## In2Ge2O7 in Fd-3m, indium-site rhodium, 1 in 8
hybrid DFT (HSE06) results
calculated widest DOS gap near the Fermi level EF: 2.633 eV
calculated ε(lowest unoccupied) − ε(highest occupied): 2.633 eV
net spin magnetic moment per cell: 2 μ_B
highest spin moment of any atom: 1.360 μ_B
lab value: undoped In2Ge2O7 (C2/m): band gap = 4.43 eV

## CsBiSTe in R3m
r²SCAN0 results
calculated widest DOS gap near the Fermi level EF: 2.795 eV
calculated ε(lowest unoccupied) − ε(highest occupied): 2.795 eV

## ScCuSnS3 in Cmc21, neutral vacancy on the tin sublattice, 36-atom cell
hybrid DFT (HSE06) results
calculated widest DOS gap near the Fermi level EF: 2.003 eV
calculated ε(lowest unoccupied) − ε(highest occupied): 0.000 eV

## InGaF6 in P-31c, neutral oxygen interstitial, 48-atom cell
hybrid DFT (HSE06) results
calculated widest DOS gap near the Fermi level EF: 5.172 eV
calculated ε(lowest unoccupied) − ε(highest occupied): 5.172 eV

## Sc4InAlN6 in P2/m, aluminum-site lead, 1 in 4
DFT (r2SCAN) results
calculated widest DOS gap near the Fermi level EF: 1.234 eV
calculated ε(lowest unoccupied) − ε(highest occupied): 0.000 eV

## Ga7AlSe6S2 in P3m1
HSE06+D3(BJ) results
calculated widest DOS gap near the Fermi level EF: 1.861 eV
calculated ε(lowest unoccupied) − ε(highest occupied): 1.861 eV

## GaAl7As4Sb4 in R3m, antimony-site sulfur (site 2 of 4), 1 in 12
hybrid DFT (HSE06) results
calculated widest DOS gap near the Fermi level EF: 0.770 eV
calculated ε(lowest unoccupied) − ε(highest occupied): 0.000 eV

## SnPSe3 in Pc
hybrid DFT (HSE06) results
remark: doubtful: this method may have relaxed the cell to another structure than the given one
calculated widest DOS gap near the Fermi level EF: 2.275 eV
calculated ε(lowest unoccupied) − ε(highest occupied): 2.275 eV
lab value: band gap = 2.0 eV (77 K)